DFT results

According to rev-vdW-DF2, a two-dimensional structure of α-germanium monosulfide (thickness of 2 layers) has a mean distance to the nearest neighbour of 2.432 Å, a height between the outermost atoms of 7.858 Å and a mean spacing of the layers of 5.240 Å.
At the HSE06 level, Mg4S2SeTe (11-20) (P3m1, trigonal) (d_slab = 10.5 Å) shows an electron affinity of 2.95 eV.
At the PBEsol level, vanadium substituting for Ti in RbKTiCl6 (F-43m, cubic) (1/4 substitution) shows a lattice constant a of 9.764 Å, a mean distance from the doped site to its 6 nearest neighbours of 2.303 Å and a change in volume per atom of -0.543 %.
According to PBE, CdHgSSe (11-20) (P3m1, trigonal) (d_slab = 8.4 Å) has an ionization energy of 5.67 eV.
According to PBE, orthorhombic chromium orthovanadate (110) (d_slab = 13.9 Å) has a surface energy of 1.32 J/m2.
According to PBE, anti-CdI2-type disilver fluoride (11-20) (d_slab = 4.4 Å) (remark: doubtful: it includes the strain energy of another functional's geometry) has a surface energy of 0.67 J/m2.
According to PBE, hcp Sr (P63/mmc) has a volume of 55.4 Å³/atom. As measured, Sr (Fm-3m) has a volume of 56.32 Å³/atom (diffraction).
According to EAM (force field), CoNiCu (P3m1) has a shear modulus (Hill average) of 70.31 GPa, a Young's modulus (Hill average) of 183.2 GPa, an elastic constant C11 of 275.9 GPa, an elastic constant C12 of 108.6 GPa, an elastic constant C13 of 82.75 GPa and an elastic constant C33 of 291.1 GPa.
According to PET-MAD-S 1.6 (machine-learned potential), P substituting for Se in a sheet of Ti4S4TeSe3 (1 in 9) has a substitution energy of 1.62 eV.
At the r2SCAN level, Janus SnSSe (P3m1, trigonal) (remark: doubtful: it includes the strain energy of another functional's geometry) shows an energy of formation of -0.43 eV/atom.
According to PET-OMAD-S+D3(BJ) (machine-learned potential), Zn2NCl (P3m1, trigonal) (remark: without LO-TO splitting) has a top optical phonon of 606 cm-1.
According to PBEsol, a neutral O vacancy (site 3 of 4) in Be5O4S (R3m) (40-atom cell, from the pure elements) has a defect formation energy of 7.42 eV.